DFT results

Compound  Space group  System  Method  Remark  Result  expt.
Zn2HgCdTe4  P-42m  -  Stillinger-Weber (force field)  -  bulk modulus 47 GPa  -
HgCd3Te4  R3m  P = 2 GPa  r²SCAN  without LO-TO splitting  highest zone-center phonon 164 cm⁻¹  -
CdZn3Ir2Sr2  Pm  -  r²SCAN  -  formation energy -0.27 eV per atom  -
CaAlSi  Cmcm  -  GGA-PBEsol  -  phonon-limited resistivity at 300 K 22.8 μΩ cm  -
SnNiSc  F-43m  -  HSE  doubtful: it includes the strain energy of another functional's geometry  formation energy -0.69 eV per atom  -
PtCaCN  P4/nmm  -  SCAN  -  density of states within about 0.2 eV of the Fermi level 0.181 states/eV per atom  -
ZrCuY3S7  P63mc  -  GGA-PBEsol  -  shear modulus (Hill average) 7.49 GPa; Young's modulus (Hill average) 21.66 GPa; Poisson's ratio (Hill average) 0.446; longitudinal speed of sound in a polycrystal 4.228 km/s; transverse speed of sound in a polycrystal 1.315 km/s  -
AgCo2Zr2  Immm  -  GGA-PBEsol  -  formation energy -0.23 eV per atom  -
Zn2Pd2La4BC  I4/mmm  +2.4% strain applied along the [100] axis  optB88-vdW  -  density of states within about 0.2 eV of the Fermi level 0.686 states/eV per atom  -
In2AlNSb2  P3m1  -  r2SCAN+rVV10  -  formation energy -0.03 eV per atom  -
hexagonal lithium peroxide  P63/mmc  (11-20) plane strained biaxially by +1%  HISS  -  calculated band gap 5.55 eV  unstrained LiO (P63/mmc): optical gap = 3.0 eV (powder, 295 K, UV/Vis diffuse reflectance)
B20 manganese monosilicide  P213  (001) plane strained biaxially by +2.25%  HSE  doubtful  energy relative to the unstrained cell 9.223 meV/atom; mean in-plane stress, positive in tension 4.024 GPa  -
Sr2Ag4AlPbGe2  C2  -  AM05  doubtful: it includes the strain energy of another functional's geometry  energy of mixing from SrAg2PbGe and SrAg2AlGe in the Imm2 structure -6.329 meV/atom  -
Sn3S2Se4  P3m1  -0.5% uniaxial strain along [0001]  r2SCAN+D3(BJ)  -  volume 25.1 Å³ per atom  -
PtTi2S4Se2  C2/m  at the lattice parameters of Sn2PtS4Se2  HSE06+D3(BJ)  -  calculated band gap 0.45 eV  -
YZnGa5  P4/mmm  -  r²SCAN  -  lattice constant a 4.430 Å; lattice constant c 6.731 Å; density 6.322 g/cm³; mean distance to the nearest neighbour 2.709 Å  -
Li2NaTaS4  P-42m  +1.5% biaxial strain in the (001) plane  GW (G0W0@HSE06)  -  calculated smallest direct gap 6.090 eV  -
Cu4ZrMg  F-43m  -  GGA-PBEsol  without LO-TO splitting  highest zone-center phonon 314 cm⁻¹  -
Se4O9  R-3  -  rVV10  -  lowest optical phonon at the zone centre (negative if imaginary) 49.72 cm⁻¹  -
NbSe2H  R3m  -  SOGGA  -  electron effective mass 0.57 electron masses  -
CdSiBr6  R-3  -  PET-MAD-S 1.6+D3(BJ) (machine-learned potential)  -  lowest optical phonon at the zone centre (negative if imaginary) 52.15 cm⁻¹  -
ZnGaNi2  P63/mmc  -  MACE-MPA-0 (machine-learned potential)  -  volume 13.2 Å³ per atom  -
Co7Ir  Fm-3m  -  HSE  -  lowest optical phonon at the zone centre (negative if imaginary) 102.9 cm⁻¹  -
LiAg2SbTe4  I-42m  -  r²SCAN  -  lowest optical phonon at the zone centre (negative if imaginary) 20.44 cm⁻¹  -
Co2RuScC  P4/mmm  -  LDA  -  magnetic moment 0.18 μB per atom  -
YGe2NbO8  I-4m2  -  PET-OMat-S (machine-learned potential)  -  volume 12.3 Å³ per atom  -
SrPdAu4  P-6m2  -  GGA-PBEsol  -  elastic constant C33 225.8 GPa; elastic constant C44 39.74 GPa; Drude plasma energy (mean over directions) 4.697 eV; Drude plasma energy (in the basal plane) 4.567 eV; Drude plasma energy (along c) 4.946 eV; resistivity times mean free path, ρλ (mean over directions) 18.60 10⁻¹⁶ Ω m²  -
In2GeTe  I-42d  -  HISS+SOC  -  calculated band gap 0.60 eV  -
GaIn4Sb3Te3  Pmm2  -  LAK  doubtful: it includes the strain energy of another functional's geometry  formation energy -0.37 eV per atom  -
CdSn3Se4  Pm-3m  -  r²SCAN  -  density of states within about 0.4 eV of the Fermi level 0.140 states/eV per atom; shear modulus (Hill average) 28.88 GPa; Young's modulus (Hill average) 73.96 GPa; highest zone-centre vibration of the computed cell 101.9 cm⁻¹; energy of mixing from CdSe and SnSe in the Fm-3m structure 14.35 meV/atom; Poisson's ratio (Hill average) 0.280  -
K2AlH5  P4/mmm  -  SCAN  -  volume 15.2 Å³ per atom  -
K2CsI3  P-3m1  -  MGGAC  -  hole mass (harmonic mean over directions) 1.519 m_e  -